F_C in a sheet of C (carbon) (1 in 32) was studied in DFT-PBE, where its length of lattice vector a equals 2.492 Å, its vertical height h between the lowest and highest atoms equals 0.000 Å, its average distance from the impurity site to the 3 nearest atoms equals 1.693 Å and its ΔA_atom/A_atom equals 2.107 %.

Cl_Te (next to 3 Sc) in ScSbSeTe2 (space group R3m, rhombohedral) (7.14% Cl) was studied in PBE+D3(BJ), where its length of lattice vector a equals 4.029 Å, its cell length c equals 29.37 Å, its average distance from the impurity site to the 3 nearest atoms equals 2.666 Å and its relative change in mean atomic volume equals -0.782 %.

Within DFT-PBE, BaCd (space group Pm-3m) is found to have a length of lattice vector a of 4.260 Å, a density of 5.365 g/cc, an average nearest-neighbor distance ⟨dNN⟩ of 3.689 Å and an average distance from Ba to its 8 nearest neighbors of 3.689 Å. When it is measured, a = 4.215 Å (bcc).

Within DFT-r2SCAN, Pb_Al in ordered AlAs0.75P0.25 (space group P-43m, cubic) (1 in 16) is found to have a length of lattice vector a of 5.673 Å, an average distance from the impurity site to the 4 nearest atoms of 2.744 Å and a relative change in mean atomic volume of 2.618 %.

A sheet of ordered W0.5Mo0.5S2 was studied in DFT-PBE, where its length of lattice vector a equals 3.186 Å, its unit-cell parameter b equals 5.518 Å and its vertical height h between the lowest and highest atoms equals 3.136 Å.

Within DFT-PBEsol, ScInO3 (space group R-3, rhombohedral) is found to have a length of lattice vector a of 5.404 Å, a cell length c of 14.33 Å, a density of 5.712 g/cc, an average nearest-neighbor distance ⟨dNN⟩ of 2.070 Å and a minimum interatomic distance of 2.058 Å.

Within DFT-PBE, Mo_Ti (site 2 of 2) in ZrTi2H3 (space group Pm, monoclinic) (1 in 8) is found to have a length of lattice vector a of 3.740 Å, a unit-cell parameter b of 4.828 Å, a cell length c of 7.372 Å, an average distance from the impurity site to the 4 nearest atoms of 1.865 Å and a relative change in mean atomic volume of -2.789 %.

Within DFT-PBE, Ba6SiGeO10 (space group I-42m, tetragonal) is found to have a length of lattice vector a of 7.426 Å and a cell length c of 11.57 Å.

Within DFT-PBEsol, ScGaAl2O6 (space group Cm) is found to have a length of lattice vector a of 12.36 Å, a unit-cell parameter b of 3.060 Å and a cell length c of 5.785 Å.

Within DFT (LDA), YSc2InN4 (space group Pmmm, orthorhombic) is found to have a length of lattice vector a of 3.252 Å, a unit-cell parameter b of 4.636 Å, a cell length c of 6.415 Å, a density of 6.005 g/cc, an average nearest-neighbor distance ⟨dNN⟩ of 2.274 Å and an average distance from In to its 6 nearest neighbors of 2.286 Å.

Within DFT-PBEsol, In4YGaAl6N12 (space group P1, triclinic) is found to have a length of lattice vector a of 6.323 Å, a unit-cell parameter b of 6.594 Å and a cell length c of 8.433 Å.

SbSI (space group Pnma) was studied in PBE+D3(BJ), where its length of lattice vector a equals 8.433 Å, its unit-cell parameter b equals 4.056 Å and its cell length c equals 10.11 Å. Measurements on SbSI (Pnma) find a = 8.52, b = 4.1, c = 10.13 Å (diffraction, on the paper's own axes).

Mg_Li (site 2 of 2) in CuAgLi2H4O4 (space group P2, monoclinic) (1 in 4) was studied in rev-vdW-DF2, where its length of lattice vector a equals 5.259 Å, its unit-cell parameter b equals 3.032 Å, its cell length c equals 8.581 Å, its average distance from the impurity site to the 4 nearest atoms equals 1.988 Å and its relative change in mean atomic volume equals 3.609 %.

Within DFT-r2SCAN, Sn_In in InAlPSb (space group P3m1, trigonal) (1 in 9) is found to have a length of lattice vector a of 4.220 Å, a cell length c of 7.081 Å, an average distance from the impurity site to the 4 nearest atoms of 2.708 Å and a relative change in mean atomic volume of 0.142 %.

MnPdGe (space group P-62m) was studied in DFT-PBEsol, where its length of lattice vector a equals 7.032 Å and its cell length c equals 2.985 Å. Experimentally, it has a = 6.645 Å.

In2Ga3As5 (space group P1) was studied in DFT-PBEsol, where its length of lattice vector a equals 4.122 Å, its unit-cell parameter b equals 4.125 Å and its cell length c equals 17.07 Å.

ZrPtNiSi2 (space group F222, orthorhombic) was studied in DFT-PBE, where its length of lattice vector a equals 5.465 Å, its unit-cell parameter b equals 5.460 Å, its cell length c equals 10.10 Å, its density equals 8.839 g/cc, its average nearest-neighbor distance ⟨dNN⟩ equals 2.459 Å and its average distance from Pt to its 4 nearest neighbors equals 2.373 Å.

Mg2SnPCl3 (space group P4/mmm, tetragonal) was studied in DFT (LDA), where its length of lattice vector a equals 5.346 Å and its cell length c equals 5.380 Å.

Within PBE+D3(BJ), Bi_W (site 1 of 2) in NbW2MoS8 (space group P3m1, trigonal) (1 in 6) is found to have a length of lattice vector a of 3.254 Å, a cell length c of 23.92 Å, an average distance from the impurity site to the 6 nearest atoms of 2.701 Å and a relative change in mean atomic volume of 3.684 %.

Within DFT-PBEsol, Al4GeO8 (space group C2/m, monoclinic) is found to have a length of lattice vector a of 11.73 Å, a unit-cell parameter b of 2.925 Å and a cell length c of 9.162 Å.

Within DFT-PBE, TiVO4 (space group Pmn21) is found to have a length of lattice vector a of 3.842 Å, a unit-cell parameter b of 3.701 Å, a cell length c of 9.696 Å, a density of 3.922 g/cc, an average nearest-neighbor distance ⟨dNN⟩ of 1.861 Å and a minimum interatomic distance of 1.751 Å.

Within DFT-PBE, Zn_Mg in ilmenite-type magnesium metagermanate (space group R-3, rhombohedral) (1 in 8) is found to have a length of lattice vector a of 5.014 Å, a cell length c of 13.95 Å, an average distance from the impurity site to the 6 nearest atoms of 2.168 Å and a relative change in mean atomic volume of 0.299 %.

Co_Ti in TiTaO4 (space group I4_1md, tetragonal) (1 in 6) was studied in DFT-PBE, where its length of lattice vector a equals 6.739 Å, its cell length c equals 6.040 Å, its average distance from the impurity site to the 6 nearest atoms equals 2.117 Å and its relative change in mean atomic volume equals -0.427 %.

In2AlGaN4 (space group Pm, monoclinic) was studied in DFT-PBE, where its length of lattice vector a equals 5.414 Å, its unit-cell parameter b equals 3.355 Å and its cell length c equals 5.917 Å.